{"compound": "RhPtAl2", "space_group": "P4/mmm", "method": "PBEsol", "density of states within about 0.2 eV of the Fermi level [states/eV per atom]": 0.403, "mean Fermi velocity [10⁵ m/s]": 5.833}
{"compound": "CdHgSeTe", "space_group": "P3m1", "method": "Stillinger-Weber (force field)", "bulk modulus [GPa]": 47}
{"compound": "AlB2-type vanadium diboride", "space_group": "P6/mmm", "system": "-3% biaxial strain parallel to (0001)", "method": "BLYP", "density of states within about 0.2 eV of the Fermi level [states/eV per atom]": 0.504, "mean Fermi velocity [10⁵ m/s]": 4.336, "energy relative to the unstrained cell [meV/atom]": 32.54, "mean in-plane stress, positive in tension [GPa]": -21.94}
{"compound": "Pt2SSe3", "space_group": "P2/m", "system": "ε_[010] = -1.5%, uniaxial", "method": "PBE+D3(BJ)", "longest distance from S to its first shell of neighbours [Å]": 2.418, "mean transverse strain [%]": 0.616}
{"compound": "Ga4Ni3Pt", "space_group": "R3", "method": "r2SCAN", "theoretical band gap [eV]": 0.00}
{"compound": "high quartz (silica)", "system": "external pressure of 10 GPa", "experiment": "SiO2 (P6222) at ambient pressure: volume = 13.23 Å³/atom (diffraction)", "method": "PBE", "volume [Å³/atom]": 13.2}
{"compound": "K2SbNbO6", "space_group": "P4/mmm", "system": "external pressure of 20 GPa", "method": "PBE", "theoretical band gap [eV]": 1.76}
{"compound": "lepidocrocite (HFeO2)", "space_group": "Cmcm", "system": "at 2.5 GPa", "experiment": "HFeO2 (Cmcm): a = 3.06, b = 12.51, c = 3.87 Å (diffraction, on the paper's own axes)", "method": "r2SCAN", "remark": "not the ground state", "lattice constant a [Å]": 3.029, "lattice constant c [Å]": 3.904, "shortest distance from Fe to its first shell of neighbours [Å]": 1.984, "longest distance from Fe to its first shell of neighbours [Å]": 2.081}